Within PET-OMAD-S+D3(BJ) (machine-learned potential), ZrAs2O6F2 (No. 164) is found to have a lowest q = 0 optical phonon frequency ν_opt (minus sign if imaginary) of -43.71 cm^-1.
CaCdSn3O8 (Cm) was studied in PBEsol, where its cell volume per atom equals 13.7 Å3/atom.
Within HSE06, IrCdRbBr4Cl2 (No. 5) is found to have an avg. distance from Br to its 2 NNs of 2.633 angstrom.
Mg2NaCsP2 (No. 99) was studied in LDA+SOC, where its heat of formation equals -0.64 eV/atom.
Within PET-OMat-S (machine-learned potential), SnWO4 (No. 52) (+1.5% equibiaxial strain in (001)) is found to have an energy relative to the unstrained structure of 3.225 meV/atom and a mean in-plane stress σ∥ (positive = tensile) of 2.354 GPa.
Co4RhZr (No. 216) was studied in r2SCAN, where its heat of formation equals -0.27 eV/atom.
Within HSEsol, Ni2FeGe (No. 225) is found to have an elastic stiffness coefficient c44 of 112.0 GPa, a maximum site-projected spin moment of 3.341 Bohr magnetons and a Poisson's ratio (Voigt–Reuss–Hill average) of 0.388.
Within PBEsol, Al3RhY3Ge2 (No. 189) is found to have an electrical resistivity at 300 K of 38.0 μΩ·cm.
Within r2SCAN, Co2LiP2 (No. 139) is found to have a lowest q = 0 optical phonon frequency ν_opt (minus sign if imaginary) of 215.4 cm^-1.
Within r2SCAN+D3(BJ), MoWNbS6 (No. 8) is found to have a crystallographic density Dx of 5.715 g/cm³, an average nearest-neighbor distance of 2.407 angstrom, a length of lattice vector a of 12.21 angstrom, a unit-cell edge length b of 3.236 angstrom, a unit cell dimension c of 9.600 angstrom and a lattice angle β of the conventional cell of 120.0 °.
Within PBEsol, Ga2CuLaIn (No. 119) is found to have a calculated electronic band gap of 0.00 eV.
Measurements on unstrained PdF4 (Fdd2) find a volume of 12.57 Å³/atom (diffraction). Within PBEsol, PdF4 (Fdd2) (+0.8% biaxial strain in the (001) plane) is found to have a cell volume per atom of 12.8 Å3/atom.